crystal & space group & functional & result & expt. \\
\hline
orthorhombic TiVCo$_2$ & #25 & PBE & average DOS within approximately ±0.2 eV of the Fermi level 1.257 states/eV per atom; average Fermi velocity 2.361 10⁵ m/s & - \\
chromatite (calcium chromate(VI)) & - & RPBE & V/N 14.9 Å³ per atom & volume 13.89 Å³/atom (diffraction) \\